crystal & symmetry & system & functional & remark & longitudinal sound velocity v_l (polycrystalline) [km/s] & transverse elastic wave velocity in the polycrystal [km/s] & θ_D from elastic constants [K] & expt. \\
\hline
Cu & Fm-3m & - & PET-OMat-S (machine-learned potential) & - & 4.844 & 2.334 & 343.3 & longitudinal speed of sound 4760 m/s (fcc), transverse speed of sound 2325 m/s (fcc), Debye temperature 343 K (low-temperature value) \\
CdCo3O4 & Pm-3m & - & PET-OMat-S (machine-learned potential) & not the ground state & 5.870 & 2.958 & 443.3 & - \\
Rh & Fm-3m & - & PET-MAD-S 1.6 (machine-learned potential) & - & 5.916 & 3.444 & 474.8 & longitudinal speed of sound 6194 m/s (fcc), transverse speed of sound 3.64 km/s (polycrystal), Debye temperature 478 K (from the low-temperature heat capacity, on a sample of 99.98% purity) \\
C15 SrPt2 & - & on the lattice of BaPt2 & PET-MAD-S 1.6 (machine-learned potential) & - & 3.578 & 2.025 & 241.9 & - \\
antifluorite magnesium plumbide & - & - & DFT (PBEsol) & - & 3.593 & 2.058 & 228.1 & Debye temperature 244 K (300 K) \\
L12 PtPd3 & Pm-3m & on the lattice of MnPd3 & PET-OMat-S (machine-learned potential) & - & 4.287 & 1.856 & 252.8 & - \\
CoFe & Pm-3m & - & PET-OMat-S (machine-learned potential) & - & 5.843 & 3.078 & 454.1 & - \\
3C-silicon carbide & - & - & GFN1-xTB (tight binding) & - & 11.46 & 6.819 & 1002 & longitudinal speed of sound 11.2 km/s (cubic), Debye temperature 1200 K (3C, quoted as acoustic-phonon Debye temperature, approximate); SiC (phase not stated): transverse speed of sound 7485 m/s (ceramic) \\
calcium metavanadate (CaV2O6) & Fm-3m & - & DFT (PBE) & - & 9.336 & 5.302 & 773.3 & - \\
nickel ditelluride (NiTe2) & Pa-3 & - & DFT-LDA & - & 4.269 & 2.226 & 269.2 & - \\
YNi3 & Pm-3m & - & PET-OMat-S (machine-learned potential) & - & 4.969 & 2.662 & 365.3 & - \\
fluorite-type cobalt disilicide & - & - & PET-OMat-S (machine-learned potential) & - & 7.554 & 3.997 & 568.5 & Debye temperature 520 K (calorimetric, low-temperature specific heat) \\
B2 TiRu & Pm-3m & - & MACE-MPA-0 (machine-learned potential) & - & 6.580 & 3.465 & 472.3 & - \\
B2 AlRh & Pm-3m & - & CHGNet 0.3.0 (machine-learned potential) & - & 5.095 & 2.368 & 332.9 & - \\
NiAg3 & Pm-3m & on the lattice of PtAg3 & PET-OMat-S (machine-learned potential) & - & 3.346 & 1.570 & 204.5 & - \\
LiRhAl2 & Fm-3m & - & PET-OMAD-S (machine-learned potential) & - & 6.113 & 3.306 & 463.1 & - \\